When Cs2NaBiCl6 (Fm-3m) is calculated with r2SCAN+rVV10, the calculated direct band gap is 4.35 eV. We ran r2SCAN on WCoBa2O6 (Fm-3m, no. 225) and found that its cell volume per atom is 13.3 Å³/atom. Measurements on it find a volume of 13.33 Å³/atom (diffraction).